compound, symmetry, case, method, result, experimental value
ordered TiGe0.25Si1.75, C2, -, WC, computed band-gap energy 0.00 eV, -
rock-salt lanthanum monosulphide, Fm-3m, -, GGA-PBEsol, mean atomic volume 24.5 A^3/atom, volume = 25.08 Å³/atom (diffraction)
Zn3CdS2Te2, Amm2, Imm2 configuration, PBE+D3(BJ), total energy with respect to the Cmm2-ordered phase 3.523 meV per atom, -
dhcp aluminium, -, biaxially strained by +3% in the (0001) plane, PET-OMat-S (machine-learned potential), mean atomic volume 16.9 A^3/atom, unstrained Al (Fm-3m): volume = 16.41 Å³/atom (diffraction)
pyrochlore lutetium stannate, -, -, GGA-PBEsol, density 8.527 g/cc; average nearest-neighbor distance 2.099 angstrom; a-axis lattice constant 10.29 angstrom; average distance from the Sn site to its 6 nearest neighbors 2.050 angstrom, a = 10.294 Å (pyrochlore)
AlVCSi, R3m, -, GGA-PBE, enthalpy of formation -0.20 eV atom⁻¹, -
Sc2O2Te, I4/mmm, -, GGA-PBE, mean atomic volume 16.5 A^3/atom, -
Hg3Ni2P10, R3m, -, GGA-PBE, mean atomic volume 19.1 A^3/atom, -